When SiTe2 [Ibam] is calculated with rev-vdW-DF2, the mean atomic volume is 34 Å³ per atom. When SnSc3B [Pm-3m, no. 221] is calculated with r2SCAN, the mean atomic volume is 20 Å³ per atom. Measurements on it find a volume of 19.10 Å³/atom (diffraction).